DFT results

We ran r2SCAN meta-GGA on Ga4Al2N3As3 [P3m1] (-2% biaxial strain in the (0001) plane) and found that its relative change in the (0001) interplanar spacing is 1.291 %.

When CuAu-ordered GaP<sub>0.5</sub>As<sub>0.5</sub> [No. 115] is calculated with GGA-PBEsol, the a-axis length is 3.923 Å, the cell parameter along the c axis is 5.545 Å, the ρ<sub>calc</sub> is 4.775 g cm⁻³, the average nearest-neighbor distance is 2.388 Å, the shortest As nearest-neighbour distance is 2.431 Å and the maximum distance from As to its first-shell neighbors is 2.431 Å.

We ran HSE06 hybrid DFT on ScNbO<sub>4</sub> [No. 115] and found that its theoretical VBM–CBM gap is 3.2 eV. In experiments on ScNbO4 (monoclinic wolframite-type, P2/c), the band gap is 4.8 eV (powder, UV-vis diffuse reflectance).

When ZnTiIr<sub>2</sub> [No. 225] (-2.4% biaxial strain in the (111) plane) is calculated with DFT-LDA (remark: doubtful), the N(E) within ~0.2 eV of E<sub>F</sub> is 0.093 states/eV per atom.

We ran MACE-MPA-0+D3(BJ) (machine-learned potential) on LaYAl<sub>2</sub>O<sub>6</sub> [No. 164] and found that its c<sub>44</sub> is 117.4 GPa, its Hill-averaged Poisson ratio is 0.352, its longitudinal sound speed in the polycrystalline material is 6.673 km/s, its aggregate shear-wave velocity V<sub>S</sub> is 3.193 km/s and its Debye temperature from elastic constants is 459.2 K.

We ran BLYP on GaAl<sub>2</sub> [No. 164] (+2.4% biaxial strain in the (0001) plane) (remark: doubtful: the k-mesh, or the interpolation on it, may be too coarse) and found that its average volume per atom is 19 Å³/atom.

We ran r2SCAN meta-GGA on LaMnBiO [No. 129] (at 4 GPa) and found that its a-axis length is 4.226 Å, its cell parameter along the c axis is 9.517 Å, its ρ<sub>calc</sub> is 8.183 g cm⁻³, its average nearest-neighbor distance is 2.580 Å and its average Bi-site bond length (4 nearest neighbors) is 2.763 Å.

We ran r2SCAN meta-GGA on KInHf2O6 [P4/mmm] (at 5 GPa) and found that its average volume per atom is 13 Å³/atom.

We ran r2SCAN meta-GGA on ZrTa<sub>3</sub>Si<sub>4</sub> [No. 6] and found that its average Ta-site bond length (7 nearest neighbors) is 2.663 Å.

When monoclinic LaScTa2O8 [Cm, monoclinic] ((001) plane strained biaxially by -0.75%) is calculated with GGA-PBEsol, the maximum distance from Ta to its first-shell neighbors is 2.157 Å and the relative change in the (001) interplanar spacing is 0.495 %.

When Sc<sub>2</sub>Se<sub>3</sub> [No. 62] (-1% biaxial strain in the (100) plane) is calculated with BLYP, the theoretical E<sub>g</sub>^dir is 0.318 eV. As measured, unstrained Sc2Se3 (Fddd) has a band gap of 2.13 eV.

We ran PET-OMAD-S (machine-learned potential) on ScBiO2Te [I4mm] (-3% biaxial strain in the (110) plane) and found that its lowest zone-center optical phonon frequency (negative if imaginary) is 89.90 cm^-1.

We ran GGA-PBEsol on YInN<sub>2</sub> [No. 8] and found that its electron band mass is 0.17 m_0.

We ran WC on KGaHg2 intermetallic [F-43m, no. 216] (remark: without LO-TO splitting) and found that its maximum zone-center phonon frequency (no LO-TO splitting) is 161 cm^-1.

When ordered Sn<sub>0.125</sub>Ge<sub>0.625</sub>Si<sub>0.25</sub> [No. 160] (+0.75% biaxial strain in the (0001) plane) is calculated with GFN1-xTB (tight binding), the N(E) within ~0.2 eV of E<sub>F</sub> is 0.055 states/eV per atom, the strain-induced change in total energy is 1.041 meV atom⁻¹ and the ⟨σ<sub>∥</sub>⟩ (tension positive) is 0.934 GPa.

We ran GGA-PBE on NaCuHg [No. 187] and found that its ρ<sub>calc</sub> is 7.367 g cm⁻³, its average nearest-neighbor distance is 2.851 Å, its a-axis length is 4.643 Å, its cell parameter along the c axis is 3.466 Å and its average Cu-site bond length (3 nearest neighbors) is 2.681 Å.

When BaSi6N8 [Imm2] is calculated with GGA-PBEsol, the formation energy per atom is -1.3 eV atom⁻¹.

When 2H-WSe<sub>2</sub> (+1% biaxial strain in the (0001) plane) is calculated with r²SCAN0, the theoretical VBM–CBM gap is 2.1 eV. In experiments on unstrained WSe2 (2H, P63/mmc), the band gap is 1.2 eV.

We ran MACE-MPA-0 (machine-learned potential) on ordered Ba<sub>0.5</sub>Ca<sub>0.5</sub>HfO<sub>3</sub> [No. 121] and found that its formation energy per atom is -3.5 eV atom⁻¹.

When Ag2PNS4 [Cm] (+1.6% biaxial strain in the (001) plane) is calculated with DFT-LDA, the average volume per atom is 18 Å³/atom.

When InAlO<sub>3</sub> [No. 161] is calculated with GGA-PBEsol, the formation energy per atom is -2.3 eV atom⁻¹.

We ran GGA-PBEsol on VMn [Pm-3m] and found that its bulk modulus B<sub>0</sub> is 265 GPa.

We ran PET-OMat-S (machine-learned potential) on WReS<sub>2</sub>Te<sub>2</sub> [No. 187] (remark: doubtful: it includes the strain energy of another functional's geometry) and found that its formation energy per atom is -0.2 eV atom⁻¹.

We ran GGA-PBE on Pb<sub>2</sub>SnTiO<sub>6</sub> [No. 99] and found that its theoretical E<sub>g</sub>^dir is 2.063 eV.